First-principles data

Q: What does PBE give for In3Cu5O4 [No. 6]?
A: The volume is 16.8 Å³/atom.

Q: What does PET-OMat-S (machine-learned potential) give for FeCo4 [No. 12] (uniaxially strained by +1% along [100])?
A: The volume is 11.1 Å³/atom.

Q: What does SevenNet-0 (machine-learned potential) give for W3MoO12 [Pmm2]?
A: The volume is 14.5 Å³/atom.

Task: estimate the PBE result for Ba2TiSnO6 [No. 123] (-3% (110) biaxial strain).
Answer: volume 13.4 Å³/atom

Q: What does MACE-MPA-0+D3(BJ) (machine-learned potential) give for sodium bismuthate(V) [No. 161]?
A: The volume is 13.4 Å³/atom.
Measurements on NaBiO3 (R-3) find a volume of 14.31 Å³/atom (diffraction).

Task: estimate the PBE result for Cs2TlSbBr6 [No. 225].
Answer: volume 42.8 Å³/atom

Task: estimate the rev-vdW-DF2 result for Ga5AlAs6 [No. 156].
Answer: volume 23.3 Å³/atom

Task: estimate the PBEsol result for Ba2LaTaO6 [C2/m].
Answer: volume 15.9 Å³/atom

Task: estimate the r2SCAN result for Si7Ge3Sn4 [No. 160].
Answer: volume 24.5 Å³/atom

Task: estimate the r2SCAN result for anti-NiAs-type niobium mononitride.
Answer: volume 10.7 Å³/atom
Experiment gives it a volume of 10.55 Å³/atom (diffraction).

Q: What does PBEsol give for barium iodide [No. 62]?
A: The volume is 40.3 Å³/atom.
In the lab, it shows a volume of 42.18 Å³/atom (diffraction).

Task: estimate the r2SCAN result for Ag2Te [F-43m].
Answer: volume 24.0 Å³/atom
As measured, Ag2Te (P21/c) has a volume of 22.61 Å³/atom (diffraction).

Task: estimate the PBE result for NaCl-type aluminum arsenide.
Answer: volume 18.7 Å³/atom
Experimentally, AlAs (F-43m) has a volume of 22.67 Å³/atom (diffraction).

Q: What does PBE give for Ge2SiN4 [No. 160] (-1.5% (0001) biaxial strain)?
A: The volume is 9.4 Å³/atom.

Task: estimate the LDA result for ordered GeS0.5Se0.5 [No. 31].
Answer: volume 20.4 Å³/atom

Task: estimate the r²SCAN+rVV10 result for La2FeAlO6 [No. 225] (at a pressure of 2.5 GPa).
Answer: volume 11.2 Å³/atom

Task: estimate the PET-MAD-S 1.6 (machine-learned potential) result for ordered Sn0.2Si0.8C [No. 160].
Answer: volume 11.5 Å³/atom

Task: estimate the MACE-MPA-0 (machine-learned potential) result for NaLaSn2O6 [No. 121] (+2% (110) biaxial strain).
Answer: volume 13.6 Å³/atom

Task: estimate the PBEsol result for Li2CuSb [No. 216] (+1% (001) biaxial strain).
Answer: volume 15.4 Å³/atom

Task: estimate the PBE result for Fe2CoNi [P4/mmm].
Answer: volume 11.5 Å³/atom

Task: estimate the SevenNet-l3i5 (machine-learned potential) result for PbH2GeO4 [No. 122].
Answer: volume 12.1 Å³/atom

Task: estimate the LDA result for WAs2O7 [No. 14] (+2.4% (010) biaxial strain).
Answer: volume 13.9 Å³/atom

Task: estimate the PET-OMAD-S (machine-learned potential) result for Y3AlO6 [No. 8] (+2.4% (001) biaxial strain).
Answer: volume 14.3 Å³/atom

Q: What does vdW-DF2 give for hexagonal potassium antimonide?
A: The volume is 44.2 Å³/atom.
In experiments on K3Sb (P63/mmc), the volume is 42.02 Å³/atom (diffraction).

Task: estimate the MACE-MPA-0 (machine-learned potential) result for LaPbAlNbO6 [No. 119].
Answer: volume 12.4 Å³/atom

Q: What does SCAN give for HfNbCN [No. 123]?
A: The volume is 11.3 Å³/atom.

Task: estimate the AM05 result for Sr2CoWS6 [Fm-3m] (at 8 GPa).
Answer: volume 18.3 Å³/atom

Q: What does PBE+U give for CsScCoF6 [No. 74]?
A: The volume is 17.5 Å³/atom.

Task: estimate the MACE-MPA-0 (machine-learned potential) result for alpha-titanium sesquioxide.
Answer: volume 10.6 Å³/atom
In experiments on Ti2O3 (R-3c), the volume is 10.44 Å³/atom (diffraction).

Task: estimate the PBE result for ordered Si0.5Ge0.5 [No. 44].
Answer: volume 22.1 Å³/atom

Task: estimate the r2SCAN result for HfZrTi4N6 [No. 12] (uniaxially strained by +0.8% along [001]).
Answer: volume 10.3 Å³/atom

Task: estimate the MACE-MPA-0 (machine-learned potential) result for HfSi3O8 [No. 42].
Answer: volume 20.7 Å³/atom